First-principles data

When S10 Sn4 Zr1 (space group P-3m1, #164) ((0001) plane strained biaxially by +1.6%) is calculated with LDA, the calculated E_g^dir is 1.179 eV.
We ran GW (G₀W₀@PBE) on lanthanum tantalate (space group P-4m2, #115) (under 2.5 GPa pressure) and found that its calculated E_g^dir is 3.660 eV.
In the lab, unstrained WS2 (3R, R3m) shows a smallest direct gap of 2.06 eV (77 K, A exciton transition energy, exciton binding not added). We ran HSE06@PBE on 3R-tungsten disulphide ((0001) plane strained biaxially by -1.5%) and found that its calculated E_g^dir is 2.721 eV.
When unstrained ZnO (P63mc) is measured, the band gap is 3.2 eV (300 K). We ran HSE06@PBE on zinc(II) oxide ((0001)-plane biaxial strain: +1.5%, cell clamped out of plane) and found that its calculated E_g^dir is 2.384 eV.
In the lab, unstrained GeO2 (rutile, P42/mnm) shows a band gap of 4.68 eV. We ran GW (G₀W₀@PBE) on rutile germania (applied [100]–[001] shear of +6.75%) and found that its calculated E_g^dir is 3.026 eV.
We ran vdW-DF-cx on B4 N3 P1 (space group Amm2, #38) and found that its calculated E_g^dir is 0.455 eV.
As measured, YTaO4 (C2/c) has a band gap of 5.0 eV (transmittance). When M-YTaO4 (space group C2/c) is calculated with PBE, the calculated E_g^dir is 4.197 eV.
When WSSe (alloy, P63/mmc) is measured, the optical gap is 1.77 eV (1 layer, micro-photoluminescence peak). When WSSe (space group P-6m2) (on the lattice of ReSSe) is calculated with optB88-vdW, the calculated E_g^dir is 0.635 eV.
When Ge2 N4 Si1 (space group Cc, #9) (applied [010]–[001] shear of +3.38%) is calculated with HSE06@PBE, the calculated E_g^dir is 4.212 eV.
We ran GW (G₀W₀@PBE) on cubic Na3SbSe4 (space group I-43m) (+2.4% biaxial strain in the (001) plane) and found that its calculated E_g^dir is 2.138 eV.
When In1 N3 Sc1 Y1 (space group P3m1, #156) is calculated with LDA, the calculated E_g^dir is 1.955 eV.
When Mg2STe (space group P3m1) (-2.4% biaxial strain in the (11-20) plane) is calculated with PBEsol0, the calculated E_g^dir is 2.895 eV.